DFT results

- Cd₆SeTe₅ [Cm, monoclinic], with the lattice vectors of Hg₆SeTe₅: HSEsol calculated min. direct gap 1.294 eV
- TiCu [P6̄m2, hexagonal]: DFT-PBEsol atomic volume 13.8 Å³ per atom [expt.: TiCu (P4/mmm): volume 14.08 Å³/atom (diffraction)]
- WVSe4 [P21/c], spins ferromagnetic: r2SCAN+rVV10 (remark: doubtful: it includes the strain energy of another functional's geometry) formation enthalpy -0.50 eV atom⁻¹
- SrPbTi2O6 [P4/mmm], -2% biaxial strain in the (001) plane: DFT-PBE E(ε) − E(0) 10.70 meV per atom, avg. in-plane stress (+ = tension) -7.258 GPa